First-principles data

α-CsHF2 (I4/mcm) / GGA-PBEsol / a-axis length 6.103 Å / c lattice constant 7.693 Å / ρ 3.985 g cm⁻³ / mean NN distance 1.627 Å / average distance from Cs to its 8 nearest neighbors 3.062 Å; vs experiment: a = 6.14, c = 7.84 Å (α, 313 K), density 3.86 g/cm³ (tetragonal, 298 K)
hafnium indium carbide MAX phase / r²SCAN / a-axis length 3.310 Å / c lattice constant 14.78 Å; vs experiment: a = 3.308 Å (powder, X-ray diffraction)